Calculated properties

PBEsol gives tantalum tungsten nitride (TaWN₂) (#44) a volume per atom of 10.3 Å3/atom. PBE predicts that WTa₂CN₂ (#187) has a volume per atom of 10.8 Å3/atom. Experiment gives unstrained SrO (Fm-3m) a volume of 17.19 Å³/atom (298 K, diffraction). PBE predicts that rock-salt SrO (Fm-3m) (-2% biaxial strain in the (001) plane) has a volume per atom of 17.1 Å3/atom. In experiments on unstrained TiC (Fm-3m), the volume is 10.13 Å³/atom (diffraction). PBEsol predicts that rock-salt TiC (Fm-3m) (-0.8% biaxial strain in the (110) plane) has a volume per atom of 9.8 Å3/atom. In the lab, LiCl (Fm-3m) shows a volume of 17.00 Å³/atom (diffraction). r²SCAN+D3(BJ) predicts that rocksalt LiCl (#225) has a volume per atom of 16.3 Å3/atom. Experiment gives RuTi (Pm-3m) a volume of 14.42 Å³/atom (diffraction). PBEsol gives B2 RuTi a volume per atom of 14.1 Å3/atom. In experiments on BAs (F-43m), the volume is 13.63 Å³/atom (diffraction). rSCAN predicts that wurtzite BAs (P63mc) has a volume per atom of 13.7 Å3/atom. When unstrained Mg3Sb2 (P-3m1) is measured, the volume is 26.18 Å³/atom (diffraction). PBE predicts that trigonal Mg₃Sb₂ (+3% biaxial strain in the (0001) plane) has a volume per atom of 28.1 Å3/atom. As measured, Re (P63/mmc) at ambient pressure has a volume of 14.71 Å³/atom (diffraction). r²SCAN gives hcp Re (at 10 GPa) a volume per atom of 14.3 Å3/atom. When GeO2 (P42/mnm) is measured, the volume is 9.20 Å³/atom (diffraction). PET-OMAD-S (machine-learned potential) gives fluorite-type GeO₂ a volume per atom of 9.0 Å3/atom. LDA predicts that tantalum tungsten nitride (TaWN) (#156) has a volume per atom of 12.5 Å3/atom. Experimentally, Nb (Im-3m) has a volume of 17.98 Å³/atom (diffraction). r²SCAN predicts that body-centered cubic Nb has a volume per atom of 18.0 Å3/atom. r²SCAN predicts that tin silicide (SnSi₅) (#119) has a volume per atom of 22.3 Å3/atom. Experiment gives NaNCS (Pnma) a volume of 19.36 Å³/atom (diffraction). PBEsol gives NaNCS (R3m) a volume per atom of 19.5 Å3/atom. In the lab, AgBr (Fm-3m) shows a volume of 24.07 Å³/atom (diffraction). GFN1-xTB (tight binding) gives rock-salt AgBr (Fm-3m) a volume per atom of 25.1 Å3/atom. In experiments on In2ZnSe4 (I-4), the volume is 26.60 Å³/atom (diffraction). PET-OMAD-S (machine-learned potential) gives defect chalcopyrite In₂ZnSe₄ a volume per atom of 26.5 Å3/atom. Experiment gives Al2Cu (I4/mcm) a volume of 14.96 Å³/atom (diffraction). r²SCAN predicts that Al2Cu (P-3m1) has a volume per atom of 14.2 Å3/atom. In experiments on unstrained Ag (Fm-3m), the volume is 17.06 Å³/atom (diffraction). CHGNet 0.3.0 (machine-learned potential) gives Ag (#225) (-0.75% biaxial strain in the (001) plane) a volume per atom of 17.9 Å3/atom. PET-OMAD-S (machine-learned potential) gives the Ru-Rh-Al compound Ru₂RhAl₃ (#164) a volume per atom of 13.1 Å3/atom. r²SCAN predicts that the Ag-In compound AgIn (#156) has a volume per atom of 21.1 Å3/atom. Measurements on BP (F-43m) find a volume of 11.77 Å³/atom (diffraction). PBE predicts that zinc-blende BP (F-43m) has a volume per atom of 11.8 Å3/atom. PBEsol predicts that tungsten hafnium silicide (WHfSi) (#107) has a volume per atom of 16.4 Å3/atom. Experiment gives InBO3 (R-3c) a volume of 10.36 Å³/atom (296 K, diffraction). LDA predicts that calcite-type InBO₃ (#167) has a volume per atom of 10.1 Å3/atom. PBE gives the Ti-Ru-Ag-Al compound TiRuAgAl (#119) a volume per atom of 15.4 Å3/atom. PET-OMAD-S (machine-learned potential) gives D022 Al₃V (+1.5% uniaxial strain along [110]) a volume per atom of 14.6 Å3/atom. Experimentally, CdO (Fm-3m) at ambient pressure has a volume of 12.95 Å³/atom (diffraction). r²SCAN gives monteponite (CdO) (at 8 GPa) a volume per atom of 12.4 Å3/atom. As measured, unstrained InP (F-43m) has a volume of 25.27 Å³/atom (diffraction). PBEsol predicts that zincblende InP (#216) (-0.5% biaxial strain in the (001) plane) has a volume per atom of 25.3 Å3/atom. In the lab, Na2Se (Fm-3m) shows a volume of 26.31 Å³/atom (diffraction). PET-OMat-S (machine-learned potential) predicts that antifluorite Na₂Se has a volume per atom of 26.8 Å3/atom. As measured, CaS (Fm-3m) at ambient pressure has a volume of 23.03 Å³/atom (diffraction). r²SCAN predicts that rocksalt CaS (#225) (at 2 GPa) has a volume per atom of 22.5 Å3/atom. Experiment gives unstrained MgO (Fm-3m) a volume of 9.34 Å³/atom (300 K, diffraction). PBE predicts that periclase (MgO) (-1.2% biaxial strain in the (111) plane) has a volume per atom of 9.6 Å3/atom. When RhSe2 (Pa-3) is measured, the volume is 17.84 Å³/atom (diffraction). PBEsol gives pyrite-type RhSe₂ (#205) a volume per atom of 17.9 Å3/atom. Measurements on BaSi2 (P-3m1) find a volume of 25.20 Å³/atom (diffraction). PET-OMat-S (machine-learned potential) predicts that trigonal BaSi2 (P-3m1) has a volume per atom of 25.7 Å3/atom.